DFT results

Task: estimate the r2SCAN meta-GGA result for LiRh3Au4In8 (Pm-3m).
Answer: density 11.60 g/cm³, energy above competing phases 175 meV/atom, cohesive energy 3.42 eV/atom and states at Fermi level 0.38 per eV per atom

Task: estimate the HSE06+D3 result for chalcopyrite CuAlS2.
Answer: calculated least direct gap 3.13 eV, density 3.58 g/cm³ and energy above competing phases -50 meV/atom
In the lab, it shows a band gap of 3.5 eV (optical absorption and thermoreflectance) and a density of 3.47 g/cm³ (chalcopyrite).

Task: estimate the r²SCAN+rVV10 result for Sr3CuAsTe2 (P63/mmc).
Answer: volume 29.9 Å³/atom

Q: What does r2SCAN meta-GGA give for the Tb-Cu-Cd compound TbCu4Cd (F-43m) (remark: 4f moments left out)?
A: The net magnetic moment is 0.00 μB/atom.